Within HSE, Be3PdTe4 (P-4m2, tetragonal) is found to have a calculated least direct gap of 1.79 eV.
Within r2SCAN, intrinsic part, bands filled at 300 K, B2IrW2 (Immm, orthorhombic) is found to have a spin Hall conductivity in r2SCAN of -32 ħ/e S/cm and a spin Hall conductivity in r2SCAN with the spin along its own flow of 134 ħ/e S/cm.
Within r²SCAN, Co2MnSc (Fm-3m, cubic) is found to have a density of 6.83 g/cm³, an energy above competing phases of 75 meV/atom, a cohesive energy of 4.36 eV/atom and a states at Fermi level of 0.58 per eV per atom.
P5Sc4Zr (P6_3/mmc, hexagonal) was studied in r²SCAN, where its shear modulus equals 72 GPa and its Young's modulus equals 176 GPa.
Within r2SCAN, at 300 K with vibrations, spinel MgS4Sc2 is found to have a volume at 300 K with vibrations by r2SCAN of 21.84 Å³ per atom. Measurements on MgS4Sc2 (Fd-3m) find a volume of 21.43 Å³/atom (diffraction).
Within HSE, C2Cs2Pd (P-3m1, trigonal) is found to have a calculated least direct gap of 2.61 eV.
Sn2Te3 (R-3m, rhombohedral) was studied in rev-vdW-DF2, where its density equals 6.50 g/cm³, its energy above competing phases equals 33 meV/atom and its states at Fermi level equals 0.50 per eV per atom.
As3Bi9Sb4 (R3m, rhombohedral) was studied in r2SCAN+rVV10, where its net magnetic moment equals 0.00 μB/atom.
Within r²SCAN, the (001) facet of O2Ti-OI (Pbca, orthorhombic) is found to have a surface energy of 1.23 J/m2. Experimentally, O2Ti (brookite, Pbca) has a mean surface energy of 1 J/m² (calorimetry).
Within r²SCAN, GaIn7Se8 (R3m, rhombohedral) is found to have a shear modulus of 12 GPa and a Young's modulus of 29 GPa.
Within GGA-PBEsol, Ir5Li3NiZn (Cm, monoclinic) is found to have a formation energy of -0.11 eV/atom.
Within r²SCAN, Sc2B2N (R-3m) (spin-orbit: if heavy) is found to have a phonon-limited resistivity at 300 K along the best direction in r2SCAN, with any correction for spin-orbit coupling of 15.49 μΩ cm, a ratio of the highest to the lowest resistivity by direction in r2SCAN, with any correction for spin-orbit coupling of 1.51, a phonon-limited resistivity at 77 K by Ziman's formula in r2SCAN, with any correction for spin-orbit coupling of 0.50 μΩ cm, a rise of the phonon-limited resistivity with temperature at 300 K in r2SCAN, with any correction for spin-orbit coupling of 0.537 % per K, a Drude lifetime of the electrons at 300 K in r2SCAN, with any correction for spin-orbit coupling of 18.9 fs and a plasma energy in r2SCAN, with any correction for spin-orbit coupling of 3.85 eV.
Within r²SCAN, Cu2GeMg2Sn (P-4m2, tetragonal) is found to have a volume of 18.3 Å³/atom.
The (310) surface of Mg3SiN (Pm-3m) was studied in GGA-PBEsol, where its work function equals 3.55 eV.
Co16Si7Ta6 G phase was studied in r²SCAN (remark: the magnetic order is undecided), where its net magnetic moment equals 0.00 μB/atom.
The (11-28) facet of B4HfSc (P6/mmm, hexagonal) was studied in r²SCAN, where its work function equals 3.81 eV.
PdS2U (P2_1/c, monoclinic) was studied in r²SCAN, where its lowest optical vibration equals 46 cm⁻¹.
HgNa2O4Si (I-4, tetragonal) was studied in HSE, where its density-of-states mass of the electrons in HSE06 equals 0.48 mₑ, its complexity factor of the electrons in HSE06 equals 1, its electron mass in HSE06, in the lightest direction equals 0.45 mₑ, its electron mass in HSE06, in the heaviest direction equals 0.50 mₑ, its assured complexity factor of the electrons in HSE06 equals 1 and its assured density-of-states mass of the electrons in HSE06 equals 0.48 mₑ.
HfPbS3 (Cmcm, orthorhombic) was studied in G₀W₀@r2SCAN (with r2SCAN's spin-orbit coupling added), where its calculated least direct gap by G0W0 with spin-orbit coupling equals 2.37 eV and its calculated excess of the least direct gap over the band gap by G0W0 with spin-orbit coupling equals 0.32 eV.
InNaTe4Zn2 (I-42m, tetragonal) was studied in HSE, where its calculated band gap equals 1.84 eV.
Within r²SCAN, Ru2Te2TiZr (P-4m2, tetragonal) is found to have a density of 8.31 g/cm³, an energy above competing phases of 68 meV/atom and a cohesive energy of 5.33 eV/atom.
Within r2SCAN+U, KNi2CoO6 (Cmcm) is found to have a formation energy of -1.16 eV/atom.
Within GGA-PBEsol, the (10-12) surface of Hf5Si3B (P63/mcm) is found to have a surface energy of 2.28 J/m2.
The (20-21) facet of BiLu (P-6m2, hexagonal) was studied in r²SCAN, where its surface energy equals 0.72 J/m2.